DFT results

Q: What does BEEF-vdW give for MnRhCl6 (space group C2) (spins parallel)?
A: The magnetic moment per atom is 0.5 μB/atom.

Q: What does optB86b-vdW give for HfMnCoPt (space group Pmmm) ((001) biaxial strain, ε = +1%)?
A: The magnetic moment per atom is 0.9 μB/atom.

Task: estimate the r²SCAN result for Zr2OsCo (space group R-3m) ((110) biaxial strain, ε = +1.5%) (remark: not the ground state).
Answer: magnetic moment per atom 0.0 μB/atom

Task: estimate the HISS result for CoPd4Zn (space group P4/mmm).
Answer: magnetic moment per atom 0.5 μB/atom

Q: What does HSE give for CoPt3 (space group P4/nmm) (at the lattice parameters of CoMn3)?
A: The magnetic moment per atom is 0.5 μB/atom.
Experiment gives unstrained Co0.25Pt0.75 (Pm-3m) a saturation moment per atom of 0.7 μB.

Q: What does GGA-PBEsol give for barium iron tantalate (Ba2FeTaO6) (space group P4/mmm) ((001) biaxial strain, ε = -1.6%) (remark: not the ground state)?
A: The magnetic moment per atom is 0.4 μB/atom.

Q: What does DFT-LDA give for HfVZr3S10 (space group P3m1)?
A: The magnetic moment per atom is 0.1 μB/atom.

Q: What does r²SCAN give for VGaF3 (space group Pm-3m)?
A: The magnetic moment per atom is 0.0 μB/atom.

Task: estimate the GGA-PBEsol result for UBiTe (space group P4/nmm).
Answer: magnetic moment per atom 0.9 μB/atom
Experiment gives UBiTe (P4/nmm) a saturation moment per atom of 0.7333 μB (single crystal, along c, 2 K, VSM magnetisation against field).

Q: What does r²SCAN give for CrZr2NbN4 (space group I-4m2) (opposite spins on successive (110) layers)?
A: The magnetic moment per atom is 0.0 μB/atom.

Q: What does MS-PBEl give for Mn2Pd3Ge (space group P-3m1) (at 6 GPa)?
A: The magnetic moment per atom is 1.5 μB/atom.

Q: What does rVV10 give for C4H12Br2CuN20 (space group P4nc) (at the lattice parameters of C4H12Cl2CuN20)?
A: The magnetic moment per atom is 0.0 μB/atom.

Task: estimate the HISS result for URhAl (space group P-62m).
Answer: magnetic moment per atom 0.7 μB/atom
Experiment gives it a saturation moment per atom of 0.35 μB (single crystal, 2 K, SQUID magnetometry).

Q: What does WC give for AlMn (space group P4/mmm) (-1.2% biaxial strain in the (001) plane) (remark: not the ground state)?
A: The magnetic moment per atom is 0.0 μB/atom.

Q: What does GGA-PBEsol give for CsCl-type MnPd ((001) biaxial strain, ε = +2.4%) (remark: not the ground state)?
A: The magnetic moment per atom is 2.2 μB/atom.

Task: estimate the TASK result for Ba2RuFeS6 (space group Fm-3m).
Answer: magnetic moment per atom 0.8 μB/atom